Calculated properties

monoclinic ZrTi2O6 [Cm] by GGA-PBEsol → V/N 11.4 A^3/atom
Ca3MgSe4 [Imm2] by LDA → V/N 28.3 A^3/atom
cubic Cu [Fm-3m], +1.5% biaxial strain in the (110) plane by EAM (force field) → V/N 12.0 A^3/atom; vs experiment: unstrained Cu (Fm-3m): volume 11.50 Å³/atom (diffraction)
ScKTe2 [R3m] by SevenNet-0 (machine-learned potential) → V/N 36.7 A^3/atom
rhombohedral HfZrTiS6 [R3] by HSE06+D3(BJ) → V/N 20.2 A^3/atom
orthorhombic SbH [Aem2] by rev-vdW-DF2 → V/N 20.8 A^3/atom
tetragonal La3Zn2Ga [P4/mmm] by GGA-PBEsol → V/N 25.2 A^3/atom
fluorite-type CoSi2 [Fm-3m] by PET-OMAD-S (machine-learned potential) → V/N 12.5 A^3/atom; vs experiment: volume 12.87 Å³/atom (diffraction)
tetragonal MgTaPt2 [P4/mmm] by HSE → V/N 15.7 A^3/atom
orthorhombic Y2Ni2Ga [Immm], -0.75% biaxial strain in the (001) plane by r2SCAN+rVV10 → V/N 18.0 A^3/atom
rhombohedral LiMoCl6 [R-3] by GGA-PBEsol → V/N 22.1 A^3/atom
RbInO2 [R-3m] by GGA-PBEsol → V/N 15.3 A^3/atom
rhombohedral Ag3SbSe3 [R3c] by PET-OMAD-S (machine-learned potential) (remark: doubtful: it relaxed to a cell whose proportions differ from the given one's by over 8%) → V/N 23.3 A^3/atom
cubic VCu3 [Pm-3m] by WC → V/N 12.4 A^3/atom
YPtAl [P-62m] by TM → V/N 19.3 A^3/atom
L12 TaRh3 [Pm-3m], -3.6% uniaxial strain along [110] by HSE → V/N 14.0 A^3/atom; vs experiment: unstrained TaRh3 (Pm-3m): volume 14.38 Å³/atom (diffraction)
Cu3Au-type VPt3, -3% uniaxial strain along [001] by HSE → V/N 14.7 A^3/atom; vs experiment: unstrained VPt3 (Pm-3m): volume 14.59 Å³/atom (diffraction)
BeOsSn [I4mm] by r²SCAN → V/N 14.4 A^3/atom
orthorhombic ZrGe [Cmcm] by r²SCAN → V/N 18.8 A^3/atom
orthorhombic CaCuO2 [Cmmm] by GGA-PBEsol → V/N 11.5 A^3/atom
tetragonal Ba2Sr2ZnAu [P-4m2] by r²SCAN → V/N 41.0 A^3/atom
orthorhombic Sr2SiO4 [Fddd] by r2SCAN+D3(BJ)-ATM → V/N 15.0 A^3/atom
tetragonal ordered Mg0.6Cd0.4Se [I-4m2] by SCAN → V/N 27.1 A^3/atom
orthorhombic Ti3Ir2CuGa2Al [Amm2] by r2SCAN+SOC → V/N 14.7 A^3/atom